{"formula": "In4Cl3Br", "sg": "P4/mmm", "case": "at 4.5 GPa", "xc": "optB88-vdW", "hole mass (harmonic mean over directions) [m_e]": 0.179}
{"formula": "Mg2ZnO3", "sg": "I4/mmm", "case": "+1.5% biaxial strain in the (001) plane", "xc": "PBEsol", "lattice constant a [Å]": 3.041, "lattice constant c [Å]": 12.53, "density [g/cm³]": 4.641, "mean distance to the nearest neighbour [Å]": 2.083, "shortest distance from Mg to its first shell of neighbours [Å]": 2.072, "longest distance from Mg to its first shell of neighbours [Å]": 2.151}
{"formula": "Ga4As3Bi", "sg": "#25", "case": "at p = 6 GPa", "xc": "PBEsol", "density of states within about 0.2 eV of the Fermi level [states/eV per atom]": 0.013}
{"formula": "magnesium zinc oxide (Mg4Zn3O7)", "sg": "#166", "case": "+2.4% biaxial (0001) strain at constant perpendicular cell length", "xc": "MACE-MPA-0 (machine-learned potential)", "energy relative to the unstrained cell [meV/atom]": 13.32, "mean in-plane stress, positive in tension [GPa]": 8.513}
{"formula": "α-Cs3Sb2Cl9", "sg": "#150", "case": "(11-20) biaxial strain, ε = -0.75%", "xc": "PBE", "volume [Å³/atom]": 36, "observed": "unstrained Cs3Sb2Cl9 (P321): volume = 33.68 Å³/atom (diffraction)"}
{"formula": "intermetallic TiCu", "sg": "#129", "case": "(001) biaxial strain, ε = -1.5%", "xc": "EAM (force field)", "volume [Å³/atom]": 15, "observed": "unstrained TiCu (P4/nmm): volume = 14.22 Å³/atom (diffraction)"}
{"formula": "Mg4SnGeSi2N8", "sg": "P1", "xc": "PET-OMAD-S (machine-learned potential)", "remark": "without LO-TO splitting", "highest zone-center phonon frequency [cm-1]": 836}
{"formula": "orthorhombic Ca2Si", "sg": "#62", "xc": "WC", "remark": "without LO-TO splitting", "highest zone-center phonon frequency [cm-1]": 264}